With PBE, we obtain for H$_{4}$MnO$_{2}$BrCl (No. 8) (+0.5% uniaxial strain parallel to [010]) a lattice constant a of 8.354 Å, a lattice constant b of 8.865 Å, a lattice constant c of 3.854 Å, a density of 2.495 g/cm³, a mean distance to the nearest neighbour of 1.412 Å and a shortest distance from O to its first shell of neighbours of 0.992 Å. Calculations on CuGaAsCl (No. 24) (at 2 GPa) with PBE yield a lattice constant a of 5.708 Å, a lattice constant b of 5.877 Å, a lattice constant c of 10.51 Å, a density of 4.590 g/cm³, a mean distance to the nearest neighbour of 2.383 Å and a shortest distance from As to its first shell of neighbours of 2.329 Å. Calculations on PdNi$_{3}$Ge$_{2}$Si$_{2}$ (No. 6) with PBE yield a lattice constant a of 5.397 Å, a lattice constant b of 3.445 Å, a lattice constant c of 5.908 Å, a density of 7.316 g/cm³, a mean distance to the nearest neighbour of 2.349 Å and a β of the conventional cell of 90.50 °. With PBE, we obtain for MgBiSbSe4 (C2/m) a lattice constant a of 13.47 Å, a lattice constant b of 4.071 Å, a lattice constant c of 15.90 Å, a density of 5.637 g/cm³, a mean distance to the nearest neighbour of 2.707 Å and a β of the conventional cell of 115.0 °. Calculations on TiMoN$_{2}$ (No. 194) (biaxially strained by -1% in the (0001) plane) with PBEsol yield a lattice constant a of 2.805 Å, a lattice constant c of 11.13 Å, a density of 7.523 g/cm³, a mean distance to the nearest neighbour of 2.126 Å, a shortest distance from Ti to its first shell of neighbours of 2.116 Å and a longest distance from Ti to its first shell of neighbours of 2.116 Å. With r²SCAN, we obtain for Ru$_{3}$Ir$_{5}$ (No. 38) a lattice constant a of 4.347 Å, a lattice constant b of 5.457 Å, a lattice constant c of 9.460 Å, a density of 18.71 g/cm³, a mean distance to the nearest neighbour of 2.682 Å and a shortest distance from Ir to its first shell of neighbours of 2.682 Å. Calculations on W$_{4}$Mo$_{2}$Ir$_{3}$Ag$_{3}$ (No. 6) with r²SCAN yield a lattice constant a of 4.943 Å, a lattice constant b of 4.509 Å, a lattice constant c of 8.318 Å, a density of 16.37 g/cm³, a mean distance to the nearest neighbour of 2.720 Å and a β of the conventional cell of 90.03 °. Calculations on MnRu$_{2}$O$_{4}$ (No. 141) with PBE+U yield a lattice constant a of 6.482 Å and a lattice constant c of 7.465 Å. Calculations on Na$_{2}$CoAlO$_{4}$ (No. 12) (-0.8% uniaxial strain parallel to [001]) with PBEsol yield a lattice constant a of 10.63 Å, a lattice constant b of 2.883 Å, a lattice constant c of 4.924 Å, a density of 4.359 g/cm³, a mean distance to the nearest neighbour of 2.016 Å and a shortest distance from Co to its first shell of neighbours of 1.932 Å. Calculations on carbon (No. 166) with rVV10 yield a lattice constant a of 2.470 Å, a lattice constant c of 20.62 Å, a density of 2.196 g/cm³, a mean distance to the nearest neighbour of 1.426 Å, a shortest distance from C to its first shell of neighbours of 1.426 Å and a longest distance from C to its first shell of neighbours of 1.426 Å. In experiments on C (graphite, P63/mmc), the density is 2.25 g/cm³ (fibre). Calculations on ZnHfH$_{6}$ (No. 166) (at 20 GPa) with PBEsol yield a lattice constant a of 3.179 Å, a lattice constant c of 15.62 Å, a density of 9.105 g/cm³, a mean distance to the nearest neighbour of 1.809 Å and a mean distance from the Hf site to its 14 nearest neighbours of 2.035 Å. With rev-vdW-DF2, we obtain for Ta$_{4}$WN$_{4}$Cl$_{4}$ (No. 156) (at 2 GPa) a lattice constant a of 3.106 Å, a lattice constant c of 25.69 Å, a density of 8.552 g/cm³, a mean distance to the nearest neighbour of 2.209 Å, a shortest distance from Ta to its first shell of neighbours of 1.966 Å and a longest distance from Ta to its first shell of neighbours of 2.031 Å. With PBEsol, we obtain for InAlSn$_{4}$N$_{2}$ (No. 187) a lattice constant a of 3.252 Å, a lattice constant c of 16.88 Å, a density of 6.923 g/cm³ and a mean distance to the nearest neighbour of 2.584 Å. Calculations on DyCrSe$_{3}$ (No. 62) with PBE yield a lattice constant a of 8.381 Å, a lattice constant b of 3.876 Å and a lattice constant c of 13.21 Å. With r²SCAN, we obtain for Mg$_{14}$AgSb (No. 187) (remark: doubtful: the k-mesh, or the interpolation on it, may be too coarse) a lattice constant a of 6.272 Å and a lattice constant c of 10.22 Å. Calculations on Ni2GaSb (Pmn21) (+2.4% uniaxial strain along [001]) with PBEsol yield a lattice constant a of 3.632 Å, a lattice constant b of 5.461 Å, a lattice constant c of 6.007 Å, a density of 8.610 g/cm³, a mean distance to the nearest neighbour of 2.420 Å and a shortest distance from Ni to its first shell of neighbours of 2.387 Å. With PBEsol, we obtain for monoclinic AlNbO4 (C2/m) (-0.5% uniaxial strain along [001]) a lattice constant a of 12.17 Å, a lattice constant b of 3.773 Å, a lattice constant c of 6.442 Å, a density of 4.331 g/cm³, a mean distance to the nearest neighbour of 1.861 Å and a shortest distance from O to its first shell of neighbours of 1.794 Å. In experiments on AlNbO4 (C2/m), a = 12.156, b = 3.735, c = 6.489 Å (X-ray powder diffraction, on the paper's own axes). With PBE, we obtain for Mg2CdZn2O5 (R3m) (+2% uniaxial strain along [11-20]) a lattice constant a of 3.315 Å, a lattice constant c of 41.10 Å, a density of 4.668 g/cm³, a mean distance to the nearest neighbour of 2.009 Å, a shortest distance from Cd to its first shell of neighbours of 2.176 Å and a longest distance from Cd to its first shell of neighbours of 2.237 Å. With PBE+D3(BJ), we obtain for AlB$_{5}$N$_{4}$P$_{2}$ (No. 38) (at 4.5 GPa) a lattice constant a of 5.936 Å, a lattice constant b of 2.795 Å, a lattice constant c of 14.99 Å, a density of 2.658 g/cm³, a mean distance to the nearest neighbour of 1.561 Å and a mean distance from the Al site to its 3 nearest neighbours of 1.837 Å. With PBEsol, we obtain for SrCaCd$_{4}$Bi$_{4}$ (No. 10) (biaxially strained by +1.5% in the (001) plane) a lattice constant a of 7.834 Å, a lattice constant b of 4.877 Å, a lattice constant c of 8.173 Å, a density of 7.516 g/cm³, a mean distance to the nearest neighbour of 3.026 Å and a shortest distance from Bi to its first shell of neighbours of 2.951 Å. With PBEsol, we obtain for PdCoO$_{2}$ delafossite (-0.5% uniaxial strain parallel to [11$\bar{2}$0]) a lattice constant a of 2.813 Å, a lattice constant c of 17.63 Å, a density of 8.160 g/cm³, a mean distance to the nearest neighbour of 1.907 Å, a shortest distance from O to its first shell of neighbours of 1.882 Å and a longest distance from O to its first shell of neighbours of 1.982 Å. As measured, unstrained PdCoO2 (3R delafossite, R-3m) has a = 2.83, c = 17.73 Å (300 K). Calculations on W$_{2}$MoO$_{9}$ (No. 65) (biaxially strained by -1% in the (010) plane) with PBE yield a lattice constant a of 7.385 Å, a lattice constant b of 12.93 Å, a lattice constant c of 3.791 Å, a density of 5.573 g/cm³, a mean distance to the nearest neighbour of 1.903 Å and a shortest distance from W to its first shell of neighbours of 1.896 Å. Calculations on TiPt$_{2}$CoSi$_{4}$ (No. 6) (-0.75% uniaxial strain parallel to [010]) with PBE yield a lattice constant a of 5.471 Å, a lattice constant b of 3.465 Å, a lattice constant c of 6.172 Å, a density of 8.649 g/cm³, a mean distance to the nearest neighbour of 2.403 Å and a shortest distance from Co to its first shell of neighbours of 2.327 Å. With r²SCAN, we obtain for MnPtSb (No. 131) a lattice constant a of 4.319 Å, a lattice constant c of 6.602 Å, a density of 10.03 g/cm³ and a mean distance to the nearest neighbour of 2.718 Å. Experiment gives MnPtSb (C1b, F-43m) a density of 10.38 g/cm³ (slowly cooled from 850 C, ordered).